DFT results

r2SCAN run on Ca2Ag2Al (space group Immm) finished: elastic constant (C11) = 85.2 GPa, elastic constant (C12) = 56.2 GPa, elastic constant (C13) = 33.1 GPa, elastic constant (C22) = 88.6 GPa, elastic constant (C23) = 25.3 GPa, elastic constant (C33) = 75.6 GPa
HSE06 run on filled skutterudite CeOs4P12 finished: sizes of the largest moments within atomic spheres (Ce) = 0.90 μB
r2SCAN run on Ca3Mg4Si4 (space group Immm) finished: shear modulus = 44.1 GPa, Young's modulus = 105 GPa, Poisson ratio = 0.19, density = 2.27 g/cm³, hydrostatic bulk modulus = 55.2 GPa, universal anisotropy index = 0.32
r2SCAN run on ordered In0.6Ga0.4 (space group No. 127) finished: energy of formation = 0.1 eV/atom
r²SCAN+rVV10 run on La3As2Te (space group P-3m1) finished: unscreened plasma energy of free electrons = 3.05 eV, least unscreened plasma energy over polarisations = 2.05 eV, lowest plasmon = 1.16 eV, width of clear window above plasmon = 0.59 eV, sunlight absorbed by an opaque piece = 66 %, daylight through a 10 nm film = 52 %
r2SCAN run on cubic Laves phase ZrFe2 finished: volume = 15 Å³/atom; vs observed: volume = 14.83 Å³/atom (diffraction)
r2SCAN run on calcium iridium gold carbide (Ca2IrAuC) (space group No. 123) finished: bulk modulus = 86 GPa
r²SCAN shifted to the HSE06 gap run on Rb2Ca(CO3)2 (space group No. 166) finished: onset of direct absorption at 1 per μm = 7.85 eV, theoretical onset above band gap = 1.47 eV, onset of direct absorption at 10 per μm = 8.11 eV, direct absorption at 589 nm = 0.00 per μm, efficiency of an ideal solar cell 0.5 μm thick by direct absorption = 0.0 %